Calculated properties

At the PET-MAD-S 1.6 (machine-learned potential) level, Cs2H2STe (space group Pm) shows a highest zone-centre vibration of the computed cell of 2633 cm⁻¹.

When SiC (3-layer polytype, F-43m) at ambient pressure is measured, the highest zone-centre phonon is 795 cm⁻¹ (Raman). According to MEAM (force field), SiC (space group #44) (under 10 GPa pressure) (remark: without LO-TO splitting) has a highest zone-center phonon frequency of 1271 cm⁻¹.